LDA predicts that the point defect Mg_In (site 4 of 5) in trigonal In₅BN₃P₃ in P3m1 (doped with 20% magnesium) has a mean density of states in a window of roughly ±0.4 eV centred on E_F of 0.260 states/eV per atom. r²SCAN predicts that the neutral point defect Se_Pd in trigonal PdBiSe in P3m1 (27-site supercell) has a mean outward relaxation of the nearest neighbours around the defect of 0.211 Å and a largest displacement of a host atom of 0.240 Å. PET-OMat-S (machine-learned potential) gives the (11-20) surface of Zr2VC in P63/mmc (6.4 Å film) a surface energy σ of 1.48 J m⁻². GGA-PBEsol gives the (101) surface of Ti5CuAl4 in P4/mmm (8.3 Å film) a surface energy σ of 2.25 J m⁻². GGA-PBEsol gives the neutral point defect V_Ni (8-fold site) in hexagonal LaNi₄Au in P6̄m2 (36-site supercell) a mean density of states in a window of roughly ±0.4 eV centred on E_F of 1.048 states/eV per atom, a degree of spin polarisation around E_F of -20.66 % and a max. atomic spin moment m_s of 0.273 μB. BLYP gives the orthorhombic Co₃Cu₄(110) surface in Imm2 (10.1 Å slab) a mean density of states in a window of roughly ±0.2 eV centred on E_F of 0.934 states/eV per atom, a degree of spin polarisation around E_F of -66.37 % and a max. atomic spin moment m_s of 1.653 μB. HSE06+D3(BJ) predicts that the point defect N_O (next to 1 Mg and 3 Sn) in monoclinic Mg₃Sn₂ZnO₆ in Pm (1/24 substitution) has a calculated largest energy gap near the Fermi level of 1.590 eV, a calculated energy of the lowest unoccupied state relative to the highest occupied state of 0.752 eV, a total spin moment per cell of 1 μB and a max. atomic spin moment m_s of 0.427 μB. HSE gives monoclinic Ba₂MgO₃ in C2/c a length of lattice vector a of 5.925 Å, a lattice parameter b of 11.39 Å, a c of 12.56 Å, a density ρ of 5.443 g cm⁻³, a ⟨d_NN⟩ of 2.195 Å and an interaxial angle β in the conventional cell of 92.90 degrees. r2SCAN+D4 predicts that the tetragonal CaMgGa₃(100) surface in I4̄m2 (6.3 Å slab) (remark: doubtful: the cells may differ in a second way, such as a distortion that only some of them made, so their differences needn't come from the stated change) has a surface energy σ of 1.12 J m⁻². SOGGA gives the (10-10) surface of YbZnSn in P63mc (4.0 Å film) (remark: 4f levels left out) a calculated band-gap energy of 0.00 eV. Experimentally, bulk YbZnSn (P63mc) has a band gap of 0 eV (metallic, no gap). HSE gives the hexagonal NaGeSb(101̄0) surface in P6₃mc (7.0 Å slab) an ionization energy of 3.97 eV. vdW-DF-cx gives a neutral Al vacancy (site 1 of 5) in Y2CuAl7 in P4mm (30-atom cell, from the pure elements) (remark: doubtful: it includes the strain energy of another functional's geometry) an E_f of 0.61 eV.